Task: estimate the EAM (force field) result for Mo₆Al₇ [R3̄m] (uniaxial [0001] strain of -2%) (remark: doubtful: it relaxed to a cell whose proportions differ from the given one's by over 8%).
Answer: cell volume per atom 16 Å³/atom

Q: What does SCAN give for SrAl₂SnO₆ [P3̄m1]?
A: The calculated energy gap is 1.9 eV.

Q: What does r²SCAN give for CsAuSe₂ [P4/mbm]?
A: The direction-averaged hole mass mh (harmonic mean) is 1.105 m0.

Task: estimate the PET-OMAD-S (machine-learned potential) result for LaAuZn [Pnma] (remark: doubtful: it relaxed to a cell whose proportions differ from the given one's by over 8%).
Answer: cell volume per atom 22 Å³/atom

Q: What does r2SCAN+D3(BJ) give for C₄Cl₄S₃ [P1̄] (external pressure of 1.5 GPa)?
A: The cell volume per atom is 19 Å³/atom.
Experimentally, C4Cl4S3 (P-1) at ambient pressure has a volume of 21.18 Å³/atom (180 K, diffraction).

Task: estimate the PBEsol result for NbWGe [P4/nmm].
Answer: formation energy per atom -0.2 eV/atom

Q: What does r2SCAN+rVV10 give for InGaSSe₂ [P3m1]?
A: The cell volume per atom is 23 Å³/atom.

Q: What does HSE06 give for YFeCd₅ [P4/mmm] (remark: not the ground state)?
A: The formation energy per atom is -0.1 eV/atom.

Task: estimate the r2SCAN+D3(BJ) result for C₂H₈BrN [C2/m].
Answer: me* 0.92 m0

Task: estimate the PBEsol result for Ta₂RuPt [Cmmm] (uniaxial [001] strain of +0.8%).
Answer: calculated energy gap 0.0 eV

Task: estimate the PBE+U result for Ba₂ScVO₆ [Fm3̄m].
Answer: maximum local spin moment 0.000 Bohr magnetons

Q: What does LDA give for IrGe [P6₃mc]?
A: The DOS within ~0.2 eV of EF is 0.537 states/eV per atom, the Fermi-surface average of vF is 5.736 10⁵ m/s and the energy relative to the Pnma phase is 652.1 meV per atom.

Task: estimate the HSE06 result for GeSn₂S₃Se₃ [R3].
Answer: calculated energy gap 1.3 eV

Task: estimate the r2SCANh result for ordered CdS₀.₅Se₀.₅ [P3m1].
Answer: calculated energy gap 1.8 eV

Q: What does rev-vdW-DF2 give for BScN2 [P-3m1]?
A: The lowest ω_opt(Γ) (< 0 if imaginary) is -333.0 cm-1.

Q: What does LDA give for MgVO3 [Cmcm] (+1.6% biaxial strain in the (100) plane)?
A: The magnetic moment is 0.2 μB/atom.

Q: What does MACE-MPA-0 (machine-learned potential) give for NiAu₂ [C2/m]?
A: The cell volume per atom is 16 Å³/atom.

Q: What does HSE06+D3(BJ) give for HfZr₂S₃Se₃ [R3] (uniaxial [112̄0] strain of -1%)?
A: The calculated smallest valence-to-conduction band gap at the same k-point is 2.061 eV.

Task: estimate the DD-RSH-CAM result for BaSnO₃ [R3̄] (external pressure of 15 GPa).
Answer: calculated energy gap 6.1 eV
In experiments on BaSnO3 (perovskite, Pm-3m) at ambient pressure, the band gap is 3.1 eV.

Task: estimate the HSE06 result for Ti₂GaC [R3m] (uniaxial [11̄00] strain of +1%).
Answer: calculated energy gap 0.0 eV

Q: What does r²SCAN give for KRbCd₂Ir₂Cl₁₂ [C2] (uniaxial [100] strain of -1%)?
A: The longest Rb bond length in the first coordination shell is 3.219 Å.

Task: estimate the N12 result for Sb₃InTe₆ [R3̄m] (ordered, space group R3̄m, 17% unlike pairs) (remark: doubtful: it includes the strain energy of another functional's geometry).
Answer: formation energy per atom -0.1 eV/atom

Task: estimate the HSE06+D3 result for ScBi₃Sb₂Te₉ [P3m1] (uniaxial [112̄0] strain of +1%).
Answer: cell volume per atom 33 Å³/atom

Task: estimate the PBEsol result for In₂MnZnF₆ [Fm3̄m] (uniaxial [110] strain of -3%).
Answer: cell volume per atom 14 Å³/atom

Task: estimate the r²SCAN result for Co2PtNi3 [P3m1] (-3.6% biaxial strain in the (0001) plane).
Answer: DOS within ~0.2 eV of EF 0.982 states/eV per atom, electron spin polarization in an energy window around EF -73.89 % and maximum local spin moment 2.041 Bohr magnetons

Q: What does HSE06+D3 give for CS₂ [P4₂/mnm]?
A: The calculated smallest valence-to-conduction band gap at the same k-point is 4.069 eV.

Task: estimate the PBEsol result for Hf₃WCo₂Ge₃ [Amm2] (at the lattice parameters of Ti₃WCo₂Ge₃).
Answer: DOS within ~0.2 eV of EF 0.488 states/eV per atom

Task: estimate the SevenNet-l3i5+D3(BJ) (machine-learned potential) result for SiO₂ [I4₁/amd].
Answer: energy relative to the Pa3̄ phase -260.8 meV per atom

Task: estimate the r2SCAN+D3(BJ) result for C8H10P2 [P21/c].
Answer: calculated energy gap 3.7 eV

Q: What does r²SCAN give for TaCuTe₂ [P2₁/m]?
A: The average distance from the Ta site to its 9 nearest neighbors is 2.917 Å.

Task: estimate the PET-MAD-S 1.6 (machine-learned potential) result for LaTaP2 [R-3m].
Answer: single-crystal elastic constant C44 94.12 GPa, isotropic Poisson ratio (VRH) 0.254, longitudinal acoustic velocity (polycrystalline average) 5.178 km s⁻¹, polycrystalline transverse sound velocity 2.974 km s⁻¹ and θD from elastic constants 359.2 K

Q: What does r²SCAN give for Cs₂LiVI₆ [P3̄m1] (uniaxial [0001] strain of +2%)?
A: The DOS within ~0.2 eV of EF is 0.544 states/eV per atom, the electron spin polarization in an energy window around EF is 99.95 %, the maximum local spin moment is 2.053 Bohr magnetons, the E_strained − E_unstrained is 1.157 meV per atom and the uniaxial normal stress (compression negative) is 0.442 GPa.